| Compound | Space group | Functional | Remark | Result | expt. |
|---|---|---|---|---|---|
| orthorhombic Sr3AlSb3 | Cmce | HSE06 | - | calculated lowest direct bandgap 1.05 eV | band gap = 0.7 eV |
| YVO4 | I41/amd | HSE06 | - | calculated lowest direct bandgap 4.49 eV | band gap = 3.8 eV |
| monoclinic Cu2CdSiTeSe3 | Cm | HSE06 | - | calculated lowest direct bandgap 1.42 eV; calculated SOC-corrected band gap 1.29 eV | - |
| monoclinic Cd2CoTeO6 | P21/c | r2SCAN+U | - | calculated lowest direct bandgap 1.47 eV; calculated SOC-corrected band gap 1.47 eV | - |
| rhombohedral HoBiS3 | R3c | HSE06 | 4f levels left out | calculated lowest direct bandgap 2.53 eV | - |
| K2Hf(BO3)2 | R-3m | HSE06 | - | calculated lowest direct bandgap 5.81 eV; calculated SOC-corrected band gap 5.81 eV; D_calc 4.35 g cm⁻³; decomposition energy ΔE_d (compound minus competing phases) -29 meV/atom | - |
| orthorhombic NaZn2F5 | Cmcm | HSE06 | - | calculated lowest direct bandgap 6.47 eV | - |
| orthorhombic SrAu2SnS4 | I222 | HSE06 | - | calculated lowest direct bandgap 2.65 eV; calculated SOC-corrected band gap 2.05 eV; D_calc 5.66 g cm⁻³; decomposition energy ΔE_d (compound minus competing phases) 39 meV/atom | - |
| AlTaO4 | C2/m | HSE06 | - | calculated lowest direct bandgap 6.14 eV; D_calc 6.42 g cm⁻³; decomposition energy ΔE_d (compound minus competing phases) -27 meV/atom | AlTaO4 (alumotantite, Pbcn): density = 7.47 g/cm³ |
| NaGeSbO5 | C2/c | HSE06 | - | calculated lowest direct bandgap 4.10 eV; calculated SOC-corrected band gap 4.10 eV | - |
| KGdTe2 | R-3m | HSE06 | - | calculated lowest direct bandgap 1.94 eV | - |
| Y2MoO6 | P212121 | r2SCAN+U | - | calculated lowest direct bandgap 2.95 eV | - |
| orthorhombic Ag2SnTe2S | Cmc21 | HSE06+D3 | - | calculated lowest direct bandgap 0.80 eV; calculated SOC-corrected band gap 0.64 eV; D_calc 6.01 g cm⁻³; decomposition energy ΔE_d (compound minus competing phases) 103 meV/atom | - |
| BaICl | P4/nmm | HSE06 | - | calculated lowest direct bandgap 4.59 eV | - |
| tetragonal CuBe2GaTe4 | I-42m | HSE06 | - | calculated lowest direct bandgap 2.33 eV; calculated SOC-corrected band gap 1.35 eV | - |
| monoclinic ZnIn2GeN4 | Pc | HSE06 | - | calculated lowest direct bandgap 1.66 eV | - |
| K2NaGaP2 | Ibam | HSE06 | - | calculated lowest direct bandgap 2.12 eV; calculated SOC-corrected band gap 2.11 eV; D_calc 2.52 g cm⁻³; decomposition energy ΔE_d (compound minus competing phases) -46 meV/atom | density = 2.521 g/cm³ (orthorhombic, X-ray density) |
| SrCaMgP2 | Cmc21 | HSE06 | - | calculated lowest direct bandgap 2.09 eV; calculated SOC-corrected band gap 1.82 eV | - |
| monoclinic Ba2ZnTeO6 | C2/m | HSE06 | - | calculated lowest direct bandgap 3.95 eV | - |
| orthorhombic NaCuHfSe3 | Pnma | HSE06 | - | calculated lowest direct bandgap 1.10 eV; calculated SOC-corrected band gap 1.07 eV | NaCuHfSe3 (P21/m): band gap = 1.3 eV (powder, diffuse reflectance) |
| monoclinic NaLa2RuO6 | P21/c | HSE06 | - | calculated lowest direct bandgap 2.82 eV | - |
| MgCdSn2P4 | I-4 | HSE06 | - | calculated lowest direct bandgap 1.72 eV; calculated SOC-corrected band gap 1.70 eV | - |
| cubic Ba2HfTiO6 | Fm-3m | HSE06 | - | calculated lowest direct bandgap 4.02 eV | - |
| Hg2Cd2ZnTe5 | Cm | HSE06 | - | calculated lowest direct bandgap 0.95 eV; calculated SOC-corrected band gap 0.66 eV | - |